DFT results

crystal; space group; case; method; cell volume per atom [Å^3/atom]; expt.
HfZrCN; R3m; -1.5% biaxial strain in the (0001) plane; PET-OMAD-S (machine-learned potential); 12; -
t-HfO₂; -; -; SevenNet-l3i5 (machine-learned potential); 11; HfO2 (P21/c): volume 11.53 Å³/atom (diffraction)
VZrHfN₃; P-3m1; P-3m1-ordered, unlike-pair fraction 0%; PBE; 11; -
As2O3; P-3m1; -; PBE; 12; As2O3 (P21/c): volume 16.34 Å³/atom (298 K, diffraction)
Nb2TiVO8; Cm; +0.75% uniaxial strain along [010]; PBEsol; 13; -
FeMnCa₂Si₂; P-4m2; -; PBEsol; 19; -
SnSiGe; Cm; (100)-plane biaxial strain: +0.8%; GFN1-xTB (tight binding); 26; -
6H-SiC; P63mc; -1% biaxial strain in the (10-10) plane; PET-OMat-S (machine-learned potential); 10; unstrained SiC (6-layer polytype, P63mc): volume 10.36 Å³/atom (diffraction)
α-Ta2C; P-3m1; -; r2SCAN; 14; volume 13.77 Å³/atom (293 K, diffraction)
Hg₂O; Pn-3m; -; PET-OMat-S (machine-learned potential); 25; -
CSi₃; P3m1; -; Tersoff (force field); 14; -
SnLi₄O₄; P-1; -; MACE-MPA-0 (machine-learned potential); 11; -
AlSc₂Y₂N₅; Cm; -; PBEsol; 12; -
NaSbHf₂O₆; I-42m; -; PET-OMat-S (machine-learned potential); 13; -
Sr2MgWO6; Fm-3m; +3.6% biaxial strain in the (001) plane; PET-MAD-S 1.6 (machine-learned potential); 13; -
InBiO₃; R32; -; PBEsol; 15; InBiO3 (Pna21): volume 13.99 Å³/atom (diffraction)